Simulation summary

Ir2In3, (0001) film, about 11 Å thick, with Zn for the outermost In | optB88-vdW | work function: 4.59 eV
TaCu2 (space group P6/mmm), (11-20) surface, 4.2 Å film | rev-vdW-DF2 | work function: 4.90 eV
BaCaSi (space group Pnma), (100) surface, 12.7 Å film | PBEsol | work function: 3.61 eV
HfCoSi2 (space group Cmcm), (001) surface, 13.6 Å film | PBEsol | work function: 4.52 eV
NiAl (space group P3m1), (11-20) surface, 6.8 Å film | r2SCAN | work function: 4.41 eV [measured: NiAl (CsCl structure (B2), Pm-3m): work function 4.81 eV ((110) face, photoemission low-energy cutoff)]
AgSb2Te4 (space group R-3m), sheet, 2 layers | PBEsol+D3(BJ) | work function: 4.82 eV
HfTi2Ga2 (space group P4/mbm), (100) surface, 3.6 Å film | HSE06 | work function: 4.10 eV
Ti2SiAsTe2, sheet | BEEF-vdW | work function: 4.92 eV
ordered Mg0.2Zn0.8Pt (space group P4/mmm), (110) surface, 8.1 Å film | r2SCAN+SOC | work function: 4.57 eV
Ag3Al4 (space group R-3m), (10-11) surface, 7.6 Å film | v2-sregTM | work function: 4.31 eV
WPd3Cu2 (space group P4/mmm), (110) surface, 5.9 Å film | PBEsol | work function: 4.91 eV
Sc7Rh2Se2, (010) film, about 14 Å thick (on the ordered crystal's own axes) | optB88-vdW | work function: 4.08 eV
MoAl, (100) film, about 8 Å thick, with Si for the outermost Al | PBEsol | work function: 4.22 eV
YPd3Au4 (space group Immm), (100) surface, 5.9 Å film | HSE06 | work function: 4.57 eV
Pd6Ge2Sb (space group P-62m), (10-10) surface, 12.3 Å film | r2SCAN | work function: 4.57 eV
NbPtSi (space group Pnma), (110) surface, 9.8 Å film | optB88-vdW | work function: 4.39 eV
Ni2CuIn2 (space group P-3m1), (10-10) surface, 14.3 Å film | PBEsol | work function: 4.42 eV
Pt5Cu4 (space group I4/mmm), (100) surface, 4.0 Å film | PBEsol | work function: 5.04 eV
Ag2Al (space group P4/nmm), (110) surface, 8.1 Å film | r2SCAN | work function: 4.32 eV
TaWS3Se (space group Pm), sheet, 1 layer | LDA (remark: doubtful) | work function: 5.81 eV
Hf2As (space group P-62m), (10-10) surface, 6.2 Å film | HSE06 | work function: 3.74 eV
Cu4ZnAl (space group C2/m), (010) surface, 7.0 Å film | r2SCAN+D3(BJ) | work function: 4.43 eV
NiZnAs (space group P4/nmm), (001) surface, 22.1 Å film | LDA | work function: 4.80 eV
Cu7GaAl4 (space group P-1), (001) surface, 12.6 Å film | HISS | work function: 4.72 eV